compound, symmetry, case, theory, remark, result, observed
calcium metaniobate, Pbcn, -, HSE06+D3, -, computed bandgap 5.4 eV, -
wolframite-type magnesium tungstate, -, single point on the r2SCAN geometry, LC-ωPBE, -, computed minimum vertical gap between the valence and conduction bands 10.47 eV, "optical gap = 4.17 eV (at an unstated temperature, by ultraviolet–visible spectroscopy, on a sample made by solid-state reaction)"
SnCdTl2Se4, I-42m, -, HSE06+D3, -, ΔHf -0.5 eV per atom, -
diopside (CaMgSi2O6), C2/c, -, PBE0, -, volume 11 Å3/atom, volume = 10.97 Å³/atom (diffraction)
spinel cobalt chromite, Fd-3m, structure optimized with r2SCAN+U, G0W0@r²SCAN, by VASP, computed bandgap 2.7 eV, "band gap = 2.5 eV (single crystal, 10 K, optical conductivity onset from reflectivity)"
Cs2HgSe2, Pbam, on the r2SCAN+rVV10 structure, r²SCANh, -, computed minimum vertical gap between the valence and conduction bands 2.91 eV, "optical gap = 3.0 eV (at an unstated temperature, by diffuse reflectance, on a powder)"
neodymium vanadate, I4_1/amd, -, r²SCAN0, -, unit-cell edge length a 7.320 Å; unit-cell edge length c 6.408 Å, "a = 7.31, c = 6.42 Å (ZrSiO4 type)"
Nb2Tl4S11, P-1, -, HSEsol, -, ΔHf -0.6 eV per atom, -
GaFeCo2, Fm-3m, -, PBE0, -, total magnetic moment per atom 1.4 Bohr magnetons per atom, saturation moment per atom = 1.26 μB
zirconium triiodide, Pmmn, -, optB88-vdW, -, unit-cell edge length a 6.534 Å; b 12.675 Å; unit-cell edge length c 7.335 Å, "a = 6.679, b = 12.594, c = 7.292 Å (293 K, diffraction, on the paper's own axes)"
CaC2-type strontium carbide, -, -, vdW-DF-cx, -, computed bandgap 1.5 eV, -
RbCaF3, Pm-3m, -, DFT-r2SCAN, -, cohesive energy (Ec) 4.81 eV per atom, -
Cs2CdSn3Se8, P212121, -, DFT-r2SCAN, -, unit-cell edge length a 8.051 Å; b 13.147 Å, "a = 7.934, b = 12.734, c = 18.539 Å (293 K, diffraction, on the paper's own axes)"
zinc-blende AlP, F-43m, -, optB86b-vdW, -, computed minimum vertical gap between the valence and conduction bands 3.19 eV, "smallest direct gap = 3.62 eV (zincblende, 298 K)"
lanthanum magnesium titanate, P2_1/c, -, vdW-DF-cx, -, ΔHf -3.4 eV per atom, -
rock-salt europium sulfide, -, -, optB86b-vdW, -, unit-cell edge length a 5.787 Å, "a = 5.968 Å (rocksalt, 298.15 K)"